Computed values

Q: What does PET-OMAD-S (machine-learned potential) give for MoWCr2N4 (space group P3m1, #156) ((0001) biaxial strain, ε∥ = +2.4%, ε⊥ = 0)?
A: The energy relative to the unstrained structure is 23.38 meV atom⁻¹ and the average in-plane normal stress (+ tensile, − compressive) is 16.59 GPa.

Q: What does GLLB-SC give for SnPbO2 (space group P4mm, #99) (+1% [001] uniaxial strain) (remark: doubtful)?
A: The hole conductivity effective mass (directional harmonic mean) is 1.984 m₀.

Q: What does MACE-MPA-0 (machine-learned potential) give for Ge3C (space group P-4m2, #115) ((110) in-plane biaxial strain of +1.2%)?
A: The energy relative to the unstrained structure is 1.977 meV atom⁻¹ and the average in-plane normal stress (+ tensile, − compressive) is 1.538 GPa.

Task: estimate the MS2 result for ScRuFe2O6 (space group R3).
Answer: largest atomic spin magnetic moment 1.044 Bohr magnetons

Task: estimate the DFT (LDA) result for InSc6N7 (space group R-3m, #166).
Answer: mean atomic volume 11 Å^3/atom

Q: What does MACE-MPA-0 (machine-learned potential) give for TiMg2GeSe6 (space group R3, #146)?
A: The C11 is 72.96 GPa, the C12 is 53.38 GPa, the C13 is 31.04 GPa, the C33 is 58.97 GPa and the C44 is 7.38 GPa.

When unstrained SrCu5 (P6/mmm) is measured, the volume is 16.21 Å³/atom (diffraction).
Task: estimate the PET-OMAD-S (machine-learned potential) result for CaCu5-type SrCu5 (space group P6/mmm) (-1% biaxial strain in the (0001) plane).
Answer: mean atomic volume 15 Å^3/atom

Q: What does DFT (r2SCAN) give for Ti7C2N5 (space group C2/m, #12) (C2/m ordering, 48% unlike pairs)?
A: The density of states N(E) averaged over approximately EF ± 0.4 eV is 0.338 states/eV per atom.

Task: estimate the hybrid DFT (HSE06) result for GaAl2BSb4 (space group Pmm2).
Answer: calculated electronic band gap 0.8 eV

As measured, Mn0.5Cd0.5S (alloy) has an optical gap of 2.24 eV (powder, direct-gap plot, (αhν)^2, diffuse reflectance Tauc plot).
Q: What does DFT (r2SCAN) give for CdMnS2 (space group Cm)?
A: The calculated electronic band gap is 1.8 eV.

Q: What does PET-OMAD-S (machine-learned potential) give for WVN (space group P4/nmm, #129)?
A: The enthalpy of formation is -0.5 eV atom⁻¹.

Task: estimate the PBE+U result for TaCoCa2O6 (space group P21/m, #11).
Answer: mean atomic volume 12 Å^3/atom

Q: What does DFT-PBEsol give for AgCuI2 (space group P3m1)?
A: The lowest zone-center optical phonon frequency (negative if imaginary) is 26.84 cm^-1.

Q: What does DFT-PBE give for Sc2BN3 (space group P63mc, #186)?
A: The calculated minimum direct band gap is 2.462 eV.

Task: estimate the DFT-PBE result for Sn7Ge (space group P-43m, #215) ((110) in-plane biaxial strain of -0.75%).
Answer: volumetric mass density 5.395 g/cc, mean NN distance 2.778 angstrom, distance from tin to the closest atom in its first coordination shell 2.729 angstrom, d_max from Sn to its first coordination shell 2.864 angstrom and (110) out-of-plane strain 0.513 %

Task: estimate the DFT-PBEsol result for Ge3Si13 (space group Cm, #8) ((001) in-plane biaxial strain of +1.6%).
Answer: electron band mass 0.26 m₀